DFT results

Task: estimate the DFT (PBEsol) result for YSc4GaN6 [P2/m] (+1.5% uniaxial strain along [100]) (remark: doubtful: the gap is so narrow that the bands may be inverted).
Answer: harmonic average of the effective mass of holes over crystal directions 0.307 m₀

Q: What does DFT (PBEsol) give for Fe2Pd2Ni3 [C2/m] (+0.8% biaxial strain in the (001) plane)?
A: The volume is 12.1 A^3/atom.

Q: What does hybrid DFT (HSE06) give for monoclinic CdHgZn2Te4 [Pm] (-1.2% biaxial strain in the (001) plane)?
A: The lattice parameter along the a axis is 7.305 Å, the length of lattice vector b is 4.425 Å, the cell parameter along the c axis is 7.835 Å, the density is 6.256 g/cm3, the mean NN distance is 2.695 Å and the distance from tellurium to the closest atom in its first coordination shell is 2.647 Å.

Task: estimate the HISS result for monoclinic TaV8Mo [C2/m].
Answer: calculated band gap 0.00 eV

Task: estimate the PBEsol+DMFT result for orthorhombic Ru3CoAgAl4 [Fmm2].
Answer: long-time d-shell moment in the paramagnet (maximum over sites) 1.472 μ_B, largest unscreened (instantaneous) d-shell local moment 1.817 μ_B and QP mass enhancement 2.520

Task: estimate the PBEsol+DMFT result for rhombohedral AgNi2IO6 [R3] (+2% biaxial strain in the (0001) plane, other dimensions held) (remark: not the ground state).
Answer: long-time d-shell moment in the paramagnet (maximum over sites) 1.914 μ_B and largest unscreened (instantaneous) d-shell local moment 1.940 μ_B

Task: estimate the DFT (PBEsol) result for tetragonal NpOSe [P4/nmm] (+2.4% uniaxial strain along [100]).
Answer: volume 16.8 A^3/atom
Experimentally, unstrained NpOSe (P4/nmm) has a volume of 17.31 Å³/atom (100 K, diffraction).

Q: What does hybrid DFT (HSE06) give for orthorhombic MgGa2Te4 [Ama2]?
A: The E_onset (α = 10 μm⁻¹) is 2.433 eV, the reflectance at 589 nm is 28.09 %, the refractive index n (λ = 589 nm) is 3.239, the extinction coefficient κ (λ = 589 nm) is 0.219, the refractive index n (λ = 193 nm) is 1.816 and the extinction coefficient κ (λ = 193 nm) is 2.346.

Task: estimate the rev-vdW-DF2 result for monoclinic Mo3TiSe4Te4 [Pm].
Answer: volume 23.4 A^3/atom

Task: estimate the GFN1-xTB (tight binding) result for orthorhombic dibismuth triselenide (-0.75% biaxial strain in the (001) plane) (remark: doubtful: it relaxed to a cell whose proportions differ from the given one's by over 8%).
Answer: volume 25.0 A^3/atom
Measurements on unstrained Bi2Se3 (Pnma) find a volume of 28.11 Å³/atom (diffraction).

Task: estimate the PBEsol+DMFT result for orthorhombic Mn2PdAu3 [Cmmm].
Answer: long-time d-shell moment in the paramagnet (maximum over sites) 3.892 μ_B and largest unscreened (instantaneous) d-shell local moment 3.976 μ_B

Task: estimate the DFT (r2SCAN) result for trigonal Mo2Ru3 [P3m1] (+1.5% uniaxial strain along [0001]).
Answer: DOS near EF (about ±0.2 eV) 0.897 states/eV per atom, strain energy Es 4.444 meV atom⁻¹ and uniaxial normal stress (compression negative) 6.617 GPa

Task: estimate the optB88-vdW result for ScPt6Cd [P4/mmm].
Answer: DOS near EF (about ±0.2 eV) 0.850 states/eV per atom

Task: estimate the DFT (r2SCAN) result for orthorhombic Nb2PtPd3 [Pmm2] (-1.5% biaxial strain in the (100) plane).
Answer: largest Pt–ligand distance in the first coordination shell 2.872 Å and perpendicular strain ε⊥ along the (100) normal 1.679 %

Task: estimate the DFT (PBEsol) result for rhombohedral ZnGd3O [R-3m] (on the lattice of MgGd3O).
Answer: elastic modulus C44 43.00 GPa, maximum site-projected spin moment 6.949 μ_B, VRH Poisson's ratio 0.229, polycrystalline longitudinal elastic wave velocity vl 3.700 km s⁻¹, shear sound speed (polycrystalline) 2.193 km s⁻¹ and θD from the mean sound velocity 256.7 K

Task: estimate the AM05 result for C4I2F6Te [C2/c].
Answer: calculated band gap 2.13 eV